Computed values

Calculations on Ba2MgAu in P4/mmm with r2SCAN+SOC yield a volume of 36 Å³ per atom. With r²SCAN, we obtain for CoPt4Pd in P4/mmm a volume of 15 Å³ per atom. Calculations on Au4Li2Pd in Immm with r²SCAN yield a volume of 16 Å³ per atom. With r²SCAN, we obtain for polonium(IV) oxide (PoO2) in Fm-3m a volume of 14 Å³ per atom. Experiment gives it a volume of 15.33 Å³/atom (diffraction). With GGA-PBEsol, we obtain for RhCo3Pt in R3m a volume of 12 Å³ per atom. With r²SCAN, we obtain for ordered PbS0.2Se0.6Te0.2 in Cm a volume of 30 Å³ per atom. Calculations on CsOsNO3 in Pnma with HSE yield a volume of 22 Å³ per atom. When CsOsNO3 (Pnma) is measured, the volume is 20.53 Å³/atom (diffraction). Calculations on Ba4H4Se4I3Br in Cm with PET-OMat-S (machine-learned potential) yield a volume of 36 Å³ per atom.